{"formula": "Sc5As4Te", "sg": "Immm, no. 71", "xc": "r2SCAN meta-GGA", "incompressibility [GPa]": 86}
{"formula": "Ni3Ga2Ge", "sg": "P-6m2, no. 187", "xc": "GGA-PBEsol", "incompressibility [GPa]": 153}
{"formula": "HfZrAl6", "sg": "I4/mmm", "xc": "r2SCAN meta-GGA", "incompressibility [GPa]": 112}
{"formula": "BaMgMn2O6", "sg": "P-31m, no. 162", "xc": "r2SCAN meta-GGA", "incompressibility [GPa]": 107}
{"formula": "Ca3AgSn3", "sg": "C2/m, no. 12", "xc": "r2SCAN meta-GGA", "incompressibility [GPa]": 46}
{"formula": "YAgO2", "sg": "P21/c, no. 14", "xc": "r2SCAN meta-GGA", "incompressibility [GPa]": 120}
{"formula": "YbTe", "sg": "P63/mmc, no. 194", "xc": "r2SCAN meta-GGA", "incompressibility [GPa]": 42, "measured": "YbTe (Fm-3m): bulk modulus 46 GPa (298 K)"}
{"formula": "Ge7Te8", "sg": "Fm-3m, no. 225", "xc": "r²SCAN+rVV10", "incompressibility [GPa]": 51}
{"formula": "PrNi2B2C", "sg": "I4/mmm, no. 139", "xc": "r2SCAN meta-GGA", "incompressibility [GPa]": 180}
{"formula": "ZrNbAl6", "sg": "P4/mmm, no. 123", "xc": "r2SCAN meta-GGA", "incompressibility [GPa]": 122}
{"formula": "MnSiP5", "sg": "Cm, no. 8", "xc": "GGA-PBEsol", "incompressibility [GPa]": 143}
{"formula": "CaB2O4", "sg": "P21, no. 4", "xc": "r2SCAN meta-GGA", "incompressibility [GPa]": 173}
{"formula": "Dy8CP6", "sg": "Fm-3m, no. 225", "xc": "r2SCAN meta-GGA", "incompressibility [GPa]": 87}
{"formula": "corundum-type Co4Nb2O9", "xc": "r²SCAN+U", "incompressibility [GPa]": 174, "measured": "bulk modulus 158.2 GPa (equation-of-state fit to high-pressure cell volumes)"}
{"formula": "Cs3SrSiS4Br", "sg": "P21/c", "xc": "r2SCAN meta-GGA", "incompressibility [GPa]": 15}
{"formula": "Ga4Bi3Sb", "sg": "I-42m, no. 121", "xc": "r²SCAN+rVV10", "incompressibility [GPa]": 47}
{"formula": "Al4GeAs3", "sg": "P-43m", "xc": "r2SCAN meta-GGA", "incompressibility [GPa]": 70}
{"formula": "K3Co4As4", "sg": "I-43m, no. 217", "xc": "r2SCAN meta-GGA", "incompressibility [GPa]": 47}
{"formula": "HfTaN2", "sg": "P63/mmc, no. 194", "xc": "r2SCAN meta-GGA", "incompressibility [GPa]": 316}
{"formula": "PtCrNbO6", "sg": "P312, no. 149", "xc": "r2SCAN meta-GGA", "incompressibility [GPa]": 253}
{"formula": "TiMoB4", "sg": "Immm, no. 71", "xc": "r2SCAN meta-GGA", "incompressibility [GPa]": 292}
{"formula": "Mg2HfZr3N6", "sg": "C2", "xc": "GGA-PBEsol", "incompressibility [GPa]": 222}
{"formula": "TiTa3", "sg": "R3m, no. 160", "xc": "GGA-PBEsol", "incompressibility [GPa]": 181}
{"formula": "KBi3", "sg": "Pm-3m, no. 221", "xc": "r²SCAN+rVV10", "incompressibility [GPa]": 42}